At the PET-OMat-S (machine-learned potential) level, monoclinic InCa$_5$ [C2/m] (remark: without LO-TO splitting) shows a highest phonon wavenumber at q = 0 (without LO–TO splitting) of 163 cm-1.
At the HSE06+D3 level, orthorhombic CS$_2$ (carbon disulfide) [Cmce] (at 2 GPa) shows a softest optical mode frequency at q = 0 (negative if unstable) of 46.74 cm-1.
According to PBEsol+DMFT, tetragonal Ni$_3$Pt$_2$V$_3$Mn$_2$ [P4/mmm] has a calculated band gap E$_g$ of 0.0 eV.
According to GGA-PBEsol, tetragonal Co$_8$Ti [I4/mmm] (-2.4% uniaxial strain along [001]) has a N(E) within ~0.2 eV of E$_F$ of 1.140 states/eV per atom, a spin polarization ratio near the Fermi energy of -60.28 %, a largest on-site spin moment of 1.379 μ_B, an energy relative to the unstrained structure of 3.339 meV per atom and a uniaxial stress (tension positive) of -3.921 GPa.
According to TASK, rhombohedral La$_2$Te$_2$S [R$\bar{3}$m] (+1.5% biaxial strain in the (0001) plane) has a calculated lowest direct bandgap of 2.292 eV.
According to HSE06+D3, orthorhombic C$_3$S$_2$ (carbon subsulfide) [Cmce] (+1.5% shear strain between [100] and [010]) has an average nearest-neighbour interatomic distance of 1.380 Å, a d$_{min}$(S–first shell) of 1.542 Å and a longest S bond length in the first coordination shell of 1.542 Å.
According to MACE-MPA-0 (machine-learned potential), rhombohedral InCr$_2$C [R3m] has a formation energy per atom of 0.0 eV per atom.
According to PBEsol+DMFT, tetragonal Ni$_2$SrBa$_3$P$_2$O$_{12}$ [P$\bar{4}$m2] has a calculated band gap E$_g$ of 4.2 eV.
According to LDA, trigonal NiCo$_2$Nb$_3$Si$_3$ [P3m1] (+2% uniaxial strain along [0001], other dimensions held) has a calculated band gap E$_g$ of 0.0 eV.
According to r²SCAN, RbAg2AuS2 [C2/m] (C2/m order with 67% unlike pairs) has a calculated band gap E$_g$ of 2.0 eV.
According to r²SCAN, orthorhombic GaHg$_2$CuS$_4$ [Aem2] has a density ρ of 6.247 g/cm³, an average nearest-neighbour interatomic distance of 2.354 Å, an a-axis lattice constant of 8.072 Å, a unit-cell edge length b of 7.947 Å and a unit cell dimension c of 10.98 Å.
At the LDA level, MnFe3PtNi3 [P-4m2] (remark: doubtful: it includes the strain energy of another functional's geometry) shows a formation energy per atom of 0.0 eV per atom.
According to PET-OMAD-S (machine-learned potential), tetragonal Nb$_2$Ta$_5$ [I4/mmm] (-1.5% biaxial strain in the (001) plane) has an average volume per atom of 17 Å3/atom.
At the LDA level, orthorhombic Ga$_2$CuSc [Cmcm] shows an average volume per atom of 15 Å3/atom.
According to rev-vdW-DF2, rhombohedral Ru$_3$Te$_4$ [R$\bar{3}$m] (on the lattice of Pt3Te4) has a N(E) within ~0.2 eV of E$_F$ of 0.880 states/eV per atom.
At the r²SCAN level, orthorhombic CdSiO$_3$ (cadmium metasilicate) [Pnma] shows a formation energy per atom of -2.1 eV per atom. In the lab, CdSiO3 (phase not stated) shows a formation enthalpy of -271.06 kcal/mol (298 K).
At the B3LYP level, monoclinic CCl$_4$ (carbon tetrachloride) [C2/c] shows a calculated band gap E$_g$ of 6.2 eV.
According to r²SCAN, tetragonal CoMn$_4$Ta$_5$ [P4/mmm] (at 16 GPa) has a N(E) within ~0.2 eV of E$_F$ of 0.269 states/eV per atom, a spin polarization ratio near the Fermi energy of 28.09 % and a largest on-site spin moment of 1.529 μ_B.
According to r²SCAN, tetragonal Co$_2$RuTa [P4/mmm] (+1.2% uniaxial strain along [100]) (remark: without LO-TO splitting) has a highest phonon wavenumber at q = 0 (without LO–TO splitting) of 242 cm-1.
At the GGA-PBEsol level, 2H-aluminum phosphide (-2.25% biaxial strain in the (0001) plane, other dimensions held) shows a softest optical mode frequency at q = 0 (negative if unstable) of 91.41 cm-1, a mean electronic dielectric constant ε$_∞$ of 8.420, a directionally averaged long-wavelength refractive index of 2.902 and a birefringence Δn (n$_e$ − n$_o$) of 0.081. Experimentally, unstrained AlP (F-43m) has an electronic permittivity of 7.54 and a refractive index of 3.03 (near the band gap wavelength).
At the LDA level, hexagonal GaPtU [P$\bar{6}$2m] shows a N(E) within ~0.2 eV of E$_F$ of 1.830 states/eV per atom, a spin polarization ratio near the Fermi energy of 69.48 % and a largest on-site spin moment of 1.796 μ_B.
At the BEEF-vdW level, hexagonal Ti$_2$WS$_6$ [P$\bar{6}$m2] shows a calculated band gap E$_g$ of 0.0 eV.
At the GGA-PBEsol level, rhombohedral Hg$_3$PbS$_3$Te [R3m] shows an average volume per atom of 29 Å3/atom.
At the r2SCAN+D3(BJ) level, SbNS2Cl6 [Immm] (at 2 GPa) shows an average volume per atom of 23 Å3/atom. In experiments on SbNS2Cl6 (Immm) at ambient pressure, the volume is 26.22 Å³/atom (diffraction).